Calculated properties

Crystal	Space group	System	Functional	Average volume per atom [Å³/atom]	measured
Fe<sub>5</sub>Co<sub>6</sub>Pt	Pmmm, orthorhombic	-	LDA	10.9	-
Nb<sub>2</sub>Mo<sub>3</sub>	C2/m, monoclinic	+2% uniaxial strain along [100]	PBEsol	16.2	-
AlAg	R-3m, rhombohedral	-	PBEsol	16.2	-
vacancy-ordered double perovskite Cs<sub>2</sub>SnCl<sub>6</sub>	Fm-3m, cubic	at 2 GPa	SCAN	28.1	Cs2SnCl6 (Fm-3m) at ambient pressure: volume 30.97 Å³/atom (diffraction)